Simulation summary

BEEF-vdW run on CdZrN2 (No. 141) finished: bulk modulus = 160 GPa
PBEsol run on In3GaTeS3 (Pm), +1% biaxial strain in the (001) plane, other dimensions held finished: computed band gap = 0.78 eV
HSE06+D3(BJ) run on PtNO2F6 (No. 65), at 6 GPa finished: largest spin moment on one atom = 0.562 μB
SevenNet-0 (machine-learned potential) run on Fe5Ge2 (No. 72), (001) plane strained biaxially by +1% finished: volume = 12.7 Å³ per atom
r²SCAN run on Ti3VC2P2 (No. 156) finished: density of states within about 0.4 eV of the Fermi level = 0.442 states/eV per atom
AM05 run on Ag8In (No. 139) (remark: doubtful: it includes the strain energy of another functional's geometry) finished: formation energy = -0.03 eV per atom
HSE06 run on MgCd3ZnS3Se2 (No. 1), ordered, space group P1, 45% unlike pairs finished: computed band gap = 2.19 eV
r²SCAN run on NaTbO2 (Imma) finished: magnetic moment = 1.50 μB per atom
r²SCAN+D3(BJ) run on TaPt2S3Se3 (No. 8), (100) plane strained biaxially by +1.2% finished: volume = 20.8 Å³ per atom
HSE06 run on W3Co2Al3 (No. 189), (11-20) plane strained biaxially by +1.2% finished: density of states within about 0.2 eV of the Fermi level = 0.380 states/eV per atom, energy relative to the unstrained cell = 4.188 meV/atom, mean in-plane stress, positive in tension = 3.956 GPa
PBEsol run on GaVS4 (Pnc2) finished: formation energy = -0.58 eV per atom
r²SCAN-L run on NaLaIn2I6 (No. 146), uniaxial strain ∥ [0001]: -4.5%, transverse dimensions constant finished: hole mass (harmonic mean over directions) = 1.651 m_e
SCAN run on BaWPO6 (No. 149) (remark: doubtful: it includes the strain energy of another functional's geometry) finished: formation energy = -2.47 eV per atom
BLYP run on LaYNi2Ge4 (Amm2), -0.75% biaxial strain in the (001) plane finished: density of states within about 0.2 eV of the Fermi level = 0.445 states/eV per atom
HSE06+D3(BJ) run on molybdenum diselenide (MoSe2) (No. 11) (remark: doubtful: it includes the strain energy of another functional's geometry) finished: formation energy = -0.59 eV per atom; vs experiment: MoSe2 (P63/mmc): formation enthalpy = -234.2 kJ/mol (powder, 298.15 K, fluorine-combustion calorimetry)
HSE06 run on Sr2SiS4 (No. 40) finished: computed band gap = 4.45 eV; vs experiment: Sr2SiS4 (P21/m): optical gap = 4.35 eV (roughly, the onset of absorption, at an unstated temperature, by diffuse reflectance, on a powder)
PBEsol run on TaSi4C5 (No. 156) finished: volume = 11.1 Å³ per atom
r²SCAN run on Al2TaPO8 (No. 65), at 6 GPa finished: volume = 8.9 Å³ per atom
HSE06 run on NaCdI3 (R-3), +2% biaxial strain in the (0001) plane, other dimensions held finished: computed band gap = 3.19 eV
r²SCAN run on PbCd2HgSe4 (Ama2) finished: volume = 31.6 Å³ per atom
optB88-vdW run on SrCuZnGe2 (No. 119) finished: density of states within about 0.2 eV of the Fermi level = 0.243 states/eV per atom
PBEsol run on CrSn2TaO8 (Immm) (remark: without LO-TO splitting) finished: highest zone-center phonon = 793 cm⁻¹
HSE06 run on NbV5C4 (P4/m) finished: volume = 9.6 Å³ per atom
mBJ run on Tl2GaAl2N5 (No. 119), using the In2GaAl2N5 cell parameters finished: electron effective mass = 0.15 electron masses
optB88-vdW run on WInO4 (No. 164), (10-10) plane strained biaxially by -2% finished: computed smallest direct gap = 3.942 eV
LDA run on C6F8O4 (No. 2) finished: computed band gap = 3.03 eV
optB88-vdW run on AlB2N3 (No. 164) (remark: doubtful: it includes the strain energy of another functional's geometry) finished: formation energy = -0.69 eV per atom
PBEsol+SOC run on Y2Co3RuGe4 (P-4m2) (remark: doubtful) finished: magnetic moment = 0.08 μB per atom
PBEsol run on CsMnBr3 (P63/mmc), -1% biaxial strain in the (0001) plane (remark: not the ground state) finished: lattice constant a = 7.469 Å, lattice constant c = 6.419 Å, density = 4.579 g/cm³, mean distance to the nearest neighbour = 2.868 Å, shortest distance from Mn to its first shell of neighbours = 2.651 Å, longest distance from Mn to its first shell of neighbours = 2.651 Å; vs experiment: unstrained CsMnBr3 (CsNiCl3 type, P63/mmc): a = 7.618 Å, density = 4.3 g/cm³ (298 K, pycnometry)
r²SCAN+D3(BJ) run on C7H4BrNS (No. 4), at 3 GPa finished: volume = 10.7 Å³ per atom
Stillinger-Weber (force field) run on HgZn6Se7 (R3m) (remark: without LO-TO splitting) finished: highest zone-center phonon = 334 cm⁻¹
PBEsol run on Pu2SOF2 (P-4m2) finished: volume = 16.6 Å³ per atom